First-principles data

formula; symmetry; case; method; remark; result; measured
TaNbNi; P4/nmm; -; PBEsol; -; "density of states within about 0.2 eV of the Fermi level 0.854 states/eV per atom; shear modulus (Hill average) 67.86 GPa; Young's modulus (Hill average) 183.7 GPa; elastic constant C11 282.5 GPa; elastic constant C12 185.4 GPa; elastic constant C13 154.5 GPa"; -
SnZnSeTe; P63mc; -; rev-vdW-DF2; -; formation energy -0.33 eV per atom; -
Cu3HgZn; C2/c; -; r2SCAN; -; mean distance from the Hg site to its 12 nearest neighbours 2.716 Å; -
C2H3P; Cmc21; cell parameters taken from C2H3As; r²SCAN+rVV10; -; electron effective mass 1.41 electron masses; -
ScRhCoSi2; C2; -; SevenNet-0 (machine-learned potential); -; "shear modulus (Hill average) 44.92 GPa; Young's modulus (Hill average) 123.2 GPa; highest zone-centre vibration of the computed cell 472.6 cm⁻¹; energy relative to the I-4m2 order -14.25 meV/atom; Poisson's ratio (Hill average) 0.371; longitudinal speed of sound in a polycrystal 6.087 km/s"; -
VZnCd2Al3; C2/m; -; PBEsol+DMFT; -; "largest lasting moment of a d shell in the paramagnet 0.270 μB; largest instantaneous moment of a d shell 2.043 μB; mass enhancement of the quasiparticles 1.197"; -
Co2Pd6Ni; Fmmm; -; r2SCAN; -; "lattice constant a 3.836 Å; lattice constant b 11.23 Å; lattice constant c 11.53 Å; density 10.89 g/cm³; mean distance to the nearest neighbour 2.610 Å; shortest distance from Pd to its first shell of neighbours 2.610 Å"; -
delta-AuSn; P63/mmc; +0.75% uniaxial strain along [0001]; PBEsol; -; "density of states within about 0.2 eV of the Fermi level 0.330 states/eV per atom; mean Fermi velocity 11.53 10⁵ m/s; energy relative to the unstrained cell 0.577 meV/atom; uniaxial stress, positive in tension 1.007 GPa"; -
Yb2PdAuSb2; P-4m2; -; PBEsol; doubtful; mean distance to the nearest neighbour 2.831 Å; -
spinel CdCr2Se4; -; -; HSE03; -; magnetic moment 0.86 μB per atom; saturation moment per atom 0.8543 μB (magnetometry)
CaPdPO6; P312; cell parameters taken from BaPdPO6; TM; doubtful: the average over energy may be far from the value at the Fermi level itself, and can even change the other way; density of states within about 0.2 eV of the Fermi level 0.643 states/eV per atom; -
A15 Nb3Al; Pm-3n; 3 GPa; PBEsol; -; density of states within about 0.2 eV of the Fermi level 1.485 states/eV per atom; -
Pd4AgAu2; C2/c; -; SCAN+rVV10; -; computed band gap 0.00 eV; -
Ga3Al5N8; P1; P1 order with 50% unlike pairs; r2SCAN; -; "density 4.394 g/cm³; mean distance to the nearest neighbour 1.895 Å; lattice constant a 5.065 Å; lattice constant b 5.428 Å; lattice constant c 6.270 Å"; -
Mg2Zn3S2Te3; R3m; -3% uniaxial strain along [1-100]; r2SCAN; -; volume 26.1 Å³ per atom; -
modified spinel Zn2SiO4; -; -3% biaxial strain parallel to (001); rigid-ion Morse (force field); -; volume 9.3 Å³ per atom; unstrained Zn2SiO4 (Imma): volume 9.90 Å³/atom (diffraction)